DFT results

DFT-PBEsol run on rhombohedral cobalt metastannate (CoSnO3) in R-3 finished: lowest optical phonon at the zone centre (negative if imaginary) = 130.1 cm⁻¹
rVV10 run on trigonal ScGe2InSe5 in P3m1, same cell size and shape as ScGe2BiSe5 finished: lowest optical phonon at the zone centre (negative if imaginary) = 15.34 cm⁻¹
MACE-MPA-0 (machine-learned potential) run on GeP2 in Pa-3, at 4 GPa finished: volume = 17.2 Å³/atom
PET-OMAD-S (machine-learned potential) run on delafossite silver aluminium oxide in R-3m (remark: without LO-TO splitting) finished: highest zone-center phonon = 683 cm-1 [experimental value: highest zone-centre phonon 711 cm⁻¹ (3-layer polytype, powder, Raman)]
hybrid DFT (HSE06) run on CuAlTe2 in I-42d finished: volume = 27.7 Å³/atom
DFT (r2SCAN) run on tetragonal InBa3O4F in I4/mcm finished: formation energy = -2.78 eV/atom
DFT-PBEsol run on rhombohedral ordered Ga0.5Al0.5N in R3m finished: volume = 10.9 Å³/atom
HISS run on tetragonal HfVCN in I-4m2, same cell size and shape as TiHfCN finished: calculated band gap = 0.00 eV
DFT (r2SCAN) run on CsRbCaCl4 in I4mm, -2.4% biaxial strain in the (001) plane finished: strain normal to the (001) plane = 1.189 %
DFT-PBEsol run on orthorhombic Ti2PbCaO6 in Pmm2 (remark: without LO-TO splitting) finished: highest zone-center phonon = 749 cm-1
MACE-MPA-0 (machine-learned potential) run on Cu2NiSiO4 in P2/m (remark: without LO-TO splitting) finished: highest zone-center phonon = 719 cm-1
EAM (force field) run on tetragonal Pt8Ta in I4/mmm finished: bulk modulus = 247 GPa
HISS run on cubic CuPdTiY in F-43m finished: calculated band gap = 0.00 eV
DFT-PBEsol run on half-Heusler GaPtTa finished: bulk modulus = 193 GPa
hybrid DFT (HSE06) run on NbRhCo4 in F-43m finished: formation energy = -0.22 eV/atom
r2SCAN+rVV10 run on ScAl2CNO in R-3m finished: hole mass (harmonic mean over directions) = 0.430 m_e
HISS run on A15 vanadium-gallium in Pm-3n finished: density of states within about 0.2 eV of the Fermi level = 1.070 states/eV per atom
BEEF-vdW run on monoclinic Ag2PtNiO4 in P2/m, under uniaxial strain of +3% in the [010] direction, other dimensions fixed (remark: without LO-TO splitting) finished: highest zone-center phonon = 598 cm-1
MACE-MPA-0 (machine-learned potential) run on triclinic Hg2Cd4S4TeSe in P1, under biaxial strain of +3% in the (001) plane finished: volume = 29.7 Å³/atom
DFT (r2SCAN) run on monoclinic Zn2AgCuRb2Se4 in C2/m, under uniaxial strain of -2.4% in the [100] direction, other dimensions fixed finished: energy relative to the unstrained cell = 1.951 meV/atom, uniaxial stress, positive in tension = -0.998 GPa
vdW-DF run on Sr2Ca4GeO8 in I4/mmm (remark: doubtful: it includes the strain energy of another functional's geometry) finished: formation energy = -2.95 eV/atom
DFT (LDA) run on rhombohedral AuV2C in R3m finished: formation energy = -0.44 eV/atom
DFT (LDA) run on rhombohedral B5Bi2As2Sb in R3m finished: hole mass (harmonic mean over directions) = 0.205 m_e
MACE-MPA-0 (machine-learned potential) run on tetragonal La2MgSiO6 in I4/m, under biaxial strain of +1.2% in the (001) plane finished: volume = 11.5 Å³/atom